Computed values

NiCu (Cmmm, #65) by GGA-PBEsol → theoretical density 9.377 g/cc, average distance from each atom to its closest neighbor 2.418 Å, a-axis lattice constant 2.573 Å, b lattice parameter 4.095 Å, length of lattice vector c 4.109 Å, smallest separation between any nickel atom and another atom 2.418 Å
L12 Pt3Fe (Pm-3m) by DFT-LDA (remark: not the ground state) → theoretical density 18.91 g/cc, average distance from each atom to its closest neighbor 2.710 Å, a-axis lattice constant 3.832 Å, Pt-site bond length averaged over the 12 nearest neighbours 2.710 Å; vs experiment: density = 18.41 g/cm³ (isoferroplatinum, calculated from X-ray cell), a = 3.9 Å (cP4)
TiW (R-3m, #166) by r2SCAN meta-GGA → theoretical density 11.66 g/cc, average distance from each atom to its closest neighbor 2.848 Å, a-axis lattice constant 2.848 Å, length of lattice vector c 14.09 Å, smallest separation between any tungsten atom and another atom 2.848 Å
ordered AlP0.6Sb0.4 (R3m, #160) by r2SCAN meta-GGA → theoretical density 3.283 g/cc, average distance from each atom to its closest neighbor 2.428 Å, a-axis lattice constant 4.062 Å, length of lattice vector c 50.05 Å, Al-site bond length averaged over the 4 nearest neighbours 2.497 Å
TaMn6Al3As3 (P-6m2, #187) by GGA-PBEsol → theoretical density 7.725 g/cc, average distance from each atom to its closest neighbor 2.508 Å, a-axis lattice constant 4.959 Å, length of lattice vector c 8.240 Å, Ta-site bond length averaged over the 20 nearest neighbours 3.039 Å
ordered Ti0.5Hf0.5Si (Pmmm, #47) by GGA-PBEsol → theoretical density 7.533 g/cc, average distance from each atom to its closest neighbor 2.678 Å, a-axis lattice constant 3.734 Å, b lattice parameter 3.839 Å, length of lattice vector c 4.345 Å, Hf-site bond length averaged over the 12 nearest neighbours 2.814 Å
NiBr2 (nickel bromide) (P-3m1, #164), at 3 GPa by rVV10 → theoretical density 5.506 g/cc, average distance from each atom to its closest neighbor 2.540 Å, Ni-site bond length averaged over the 4 nearest neighbours 2.540 Å; vs experiment: NiBr2 (hexagonal) at ambient pressure: density = 5.098 g/cm³
TaTi2Si6 (C222, #21) by r2SCAN meta-GGA → theoretical density 5.811 g/cc, average distance from each atom to its closest neighbor 2.557 Å, a-axis lattice constant 4.739 Å, b lattice parameter 8.177 Å, length of lattice vector c 6.565 Å, mean first-shell distance ⟨R⟩ for the Si site 2.778 Å
AgAlO2 (silver aluminate) (R-3m, #166) by DFT-LDA → theoretical density 6.881 g/cc, average distance from each atom to its closest neighbor 2.059 Å, a-axis lattice constant 2.831 Å, length of lattice vector c 17.40 Å, Ag-site bond length averaged over the 6 nearest neighbours 2.525 Å; vs experiment: a = 2.89, c = 18.27 Å
TlF (thallium fluoride) (Fm-3m, #225) by GGA-PBE → theoretical density 8.082 g/cc, average distance from each atom to its closest neighbor 2.842 Å, a-axis lattice constant 5.683 Å, F-site bond length averaged over the 6 nearest neighbours 2.842 Å; vs experiment: TlF (α): density = 8.36 g/cm³
ordered Na0.5Li0.5Si (Imm2, #44) by GGA-PBEsol → theoretical density 1.413 g/cc, average distance from each atom to its closest neighbor 2.513 Å, a-axis lattice constant 4.536 Å, b lattice parameter 6.923 Å, length of lattice vector c 6.444 Å, mean first-shell distance ⟨R⟩ for the Si site 2.148 Å
CSi11 (P3m1, #156) by r2SCAN meta-GGA → theoretical density 2.404 g/cc, average distance from each atom to its closest neighbor 2.237 Å, a-axis lattice constant 3.716 Å, length of lattice vector c 18.54 Å, C-site bond length averaged over the 4 nearest neighbours 2.147 Å
chalcopyrite copper gallium sulfide by GGA-PBE → theoretical density 4.283 g/cc, average distance from each atom to its closest neighbor 2.313 Å, a-axis lattice constant 5.366 Å, length of lattice vector c 10.63 Å, S-site bond length averaged over the 4 nearest neighbours 2.316 Å; vs experiment: density = 4.36 g/cm³ (gallite), a = 5.349, c = 10.47 Å (chalcopyrite)
HfPtSe4 (C2/m, #12) by PBE+D3(BJ) → theoretical density 8.398 g/cc, average distance from each atom to its closest neighbor 2.575 Å, a-axis lattice constant 13.20 Å, b lattice parameter 3.713 Å, length of lattice vector c 6.119 Å, lattice angle β of the conventional cell 114.6 deg
SrHg2Si2 (I4/mmm) by r2SCAN meta-GGA → theoretical density 7.919 g/cc, average distance from each atom to its closest neighbor 2.727 Å, a-axis lattice constant 4.697 Å, length of lattice vector c 10.36 Å, Hg-site bond length averaged over the 4 nearest neighbours 2.750 Å
LaRu2Ge2 (I4/mmm, #139) by GGA-PBE → theoretical density 8.472 g/cc, average distance from each atom to its closest neighbor 2.634 Å, a-axis lattice constant 4.326 Å, length of lattice vector c 10.19 Å, Ru-site bond length averaged over the 4 nearest neighbours 2.457 Å; vs experiment: a = 4.314, c = 10.129 Å (polycrystal, X-ray diffraction)
HfTaSi4 (P2/c, #13) by GGA-PBEsol → theoretical density 8.714 g/cc, average distance from each atom to its closest neighbor 2.561 Å, a-axis lattice constant 4.865 Å, b lattice parameter 8.716 Å, length of lattice vector c 4.873 Å, lattice angle β of the conventional cell 119.5 deg
ordered Ga0.75Al0.25Sb (P3m1, #156) by GGA-PBE → theoretical density 4.987 g/cc, average distance from each atom to its closest neighbor 2.691 Å, a-axis lattice constant 4.387 Å, length of lattice vector c 14.45 Å, Sb-site bond length averaged over the 4 nearest neighbours 2.694 Å
S (sulfur) (P3_221, #154) by GGA-PBE → theoretical density 1.647 g/cc, average distance from each atom to its closest neighbor 2.081 Å, length of lattice vector c 4.422 Å, S-site bond length averaged over the 2 nearest neighbours 2.081 Å; vs experiment: S (phase not stated): density = 2 g/cm³ (293 K, roll sulfur)
Ba2ZrTiO6 (Fm-3m) by DFT-LDA → theoretical density 6.410 g/cc, average distance from each atom to its closest neighbor 2.152 Å, a-axis lattice constant 8.083 Å, Ba-site bond length averaged over the 8 nearest neighbours 2.859 Å
PdPtSi2 (P2_1/m, #11) by GGA-PBE → theoretical density 9.753 g/cc, average distance from each atom to its closest neighbor 2.448 Å, a-axis lattice constant 5.635 Å, b lattice parameter 3.580 Å, length of lattice vector c 6.038 Å, lattice angle β of the conventional cell 90.12 deg
NaS2 (sodium tetrasulfide) (P-3m1, #164) by PBE+D3(BJ) → theoretical density 2.586 g/cc, average distance from each atom to its closest neighbor 2.637 Å, a-axis lattice constant 3.353 Å, length of lattice vector c 5.747 Å, smallest separation between any sodium atom and another atom 2.816 Å; vs experiment: NaS2 (I-42d): density = 2.08 g/cm³
Fe2Co4InSi (R-3m) by GGA-PBEsol → theoretical density 8.682 g/cc, average distance from each atom to its closest neighbor 2.362 Å, a-axis lattice constant 4.020 Å, length of lattice vector c 20.11 Å, In-site bond length averaged over the 14 nearest neighbours 2.703 Å
Ag6SnSb (Pmm2, #25) by GGA-PBE → theoretical density 9.382 g/cc, average distance from each atom to its closest neighbor 2.981 Å, a-axis lattice constant 4.853 Å, b lattice parameter 6.093 Å, length of lattice vector c 5.314 Å, Ag-site bond length averaged over the 12 nearest neighbours 3.026 Å
ordered Hg0.5Zn0.5Te (P3m1, #156) by GGA-PBE → theoretical density 6.533 g/cc, average distance from each atom to its closest neighbor 2.742 Å, a-axis lattice constant 4.535 Å, length of lattice vector c 22.31 Å, Hg-site bond length averaged over the 4 nearest neighbours 2.843 Å
Li2NbOsS6 (R-3) by GGA-PBEsol → theoretical density 4.758 g/cc, average distance from each atom to its closest neighbor 2.360 Å, a-axis lattice constant 6.112 Å, length of lattice vector c 15.84 Å, S-site bond length averaged over the 3 nearest neighbours 2.384 Å
Cs2NiF6 (cesium hexafluoronickelate(IV)) (Fm-3m, #225) by GGA-PBE → theoretical density 3.889 g/cc, average distance from each atom to its closest neighbor 2.133 Å, a-axis lattice constant 9.081 Å, Cs-site bond length averaged over the 12 nearest neighbours 3.243 Å; vs experiment: a = 8.92 Å (cubic)
AlB5N4P2 (P3m1, #156) by PBE+D3(BJ) → theoretical density 2.910 g/cc, average distance from each atom to its closest neighbor 1.685 Å, a-axis lattice constant 2.640 Å, length of lattice vector c 18.81 Å, Al-site bond length averaged over the 3 nearest neighbours 1.855 Å
Ba4PbO5 (I4/mmm) by GGA-PBE → theoretical density 6.495 g/cc, average distance from each atom to its closest neighbor 2.699 Å, a-axis lattice constant 3.931 Å, length of lattice vector c 27.67 Å, Pb-site bond length averaged over the 6 nearest neighbours 2.736 Å
ordered Al1.5Ga0.5O3 (R3, #146) by DFT-LDA → theoretical density 4.741 g/cc, average distance from each atom to its closest neighbor 1.859 Å, a-axis lattice constant 4.795 Å, length of lattice vector c 13.01 Å, Al-site bond length averaged over the 6 nearest neighbours 1.906 Å
NiFe (R-3m, #166) by GGA-PBE → theoretical density 8.399 g/cc, average distance from each atom to its closest neighbor 2.516 Å, a-axis lattice constant 2.516 Å, length of lattice vector c 12.39 Å, smallest separation between any nickel atom and another atom 2.516 Å; vs experiment: NiFe (tetrataenite, P4/mmm): density = 8.28 g/cm³
β′-AgZn by GGA-PBE → theoretical density 8.902 g/cc, average distance from each atom to its closest neighbor 2.759 Å, a-axis lattice constant 3.185 Å, Ag-site bond length averaged over the 8 nearest neighbours 2.759 Å; vs experiment: a = 3.162 Å (CsCl type (B2))